DFT results

PBEsol predicts that CCoSc [#131] (FM state) has a lattice constant a of 3.531 Å, a lattice constant c of 6.041 Å, a density of 5.112 g/cm³ and a mean distance to the nearest neighbour of 1.951 Å.

r2SCAN gives V2Pt3 [Immm] (+3% biaxial strain in the (100) plane) a lattice constant a of 2.672 Å, a lattice constant b of 3.941 Å, a lattice constant c of 14.24 Å, a density of 15.22 g/cm³, a mean distance to the nearest neighbour of 2.672 Å and a shortest distance from Pt to its first shell of neighbours of 2.672 Å.

r2SCAN gives AlCo2Sc2 [#71] a lattice constant a of 3.935 Å, a lattice constant b of 5.221 Å, a lattice constant c of 7.627 Å, a density of 4.976 g/cm³ and a mean distance to the nearest neighbour of 2.484 Å.

In the lab, CdTe (F-43m) shows a density of 5.851 g/cm³ (single crystal). PBEsol predicts that cinnabar CdTe has a lattice constant a of 4.528 Å, a lattice constant c of 10.26 Å, a density of 6.561 g/cm³ and a mean distance to the nearest neighbour of 2.836 Å.

As measured, C14H22CuN4 (P-1) has a = 7.916, b = 8.889, c = 10.77 Å (single crystal, 173 K, single-crystal diffraction, on the paper's own axes). r²SCAN+D3(BJ) predicts that C14H22CuN4 [P-1] (remark: doubtful: two programs disagree under rVV10) has a lattice constant a of 7.342 Å.

As measured, Cu2Se4SiZn (Pmn21) has a = 7.83, b = 6.737, c = 6.449 Å (295 K, X-ray powder diffraction, on the paper's own axes). As measured, Cu2Se4SiZn (Pmn21) at ambient pressure has a density of 5.25 g/cm³. r2SCAN predicts that wurtzite-stannite Cu2Se4SiZn (pressurized to 2 GPa) has a lattice constant a of 7.669 Å, a lattice constant b of 6.707 Å, a lattice constant c of 6.404 Å, a density of 5.409 g/cm³, a mean distance to the nearest neighbour of 2.323 Å and a shortest distance from Zn to its first shell of neighbours of 2.416 Å.

r2SCAN predicts that CoHf3Ni2Si3 [#156] (+3% [0001] uniaxial strain) has a lattice constant a of 3.901 Å, a lattice constant c of 11.13 Å, a density of 9.011 g/cm³, a mean distance to the nearest neighbour of 2.436 Å, a shortest distance from Ni to its first shell of neighbours of 2.382 Å and a longest distance from Ni to its first shell of neighbours of 3.276 Å.

PBEsol predicts that Co2NiPt2 [#44] has a lattice constant a of 2.633 Å, a lattice constant b of 3.561 Å, a lattice constant c of 13.31 Å, a density of 15.08 g/cm³, a mean distance to the nearest neighbour of 2.456 Å and a shortest distance from Ni to its first shell of neighbours of 2.366 Å.

HSE06 gives Mg2Pb5Se2Te5 [#160] (biaxial ε∥ = +1.5%, (0001) plane) a lattice constant a of 4.471 Å, a lattice constant c of 75.10 Å, a density of 7.205 g/cm³, a mean distance to the nearest neighbour of 3.091 Å, a shortest distance from Se to its first shell of neighbours of 2.908 Å and a longest distance from Se to its first shell of neighbours of 3.147 Å.

HSE06 predicts that Sr5N2Se2 [C2/m] (at 4 GPa) has a lattice constant a of 13.67 Å, a lattice constant b of 5.030 Å, a lattice constant c of 7.730 Å, a density of 4.691 g/cm³, a mean distance to the nearest neighbour of 2.607 Å and a shortest distance from N to its first shell of neighbours of 2.424 Å.

PBEsol gives Cd3MgSe6Zn2 [#156] a lattice constant a of 4.170 Å, a lattice constant c of 20.64 Å, a density of 5.160 g/cm³ and a mean distance to the nearest neighbour of 2.539 Å.

HSE06+D3 gives S10SnTi4 [#12] (biaxial ε∥ = +3.6%, (001) plane) a lattice constant a of 13.64 Å, a lattice constant b of 3.570 Å, a lattice constant c of 13.18 Å, a density of 3.266 g/cm³, a mean distance to the nearest neighbour of 2.403 Å and a shortest distance from Ti to its first shell of neighbours of 2.340 Å.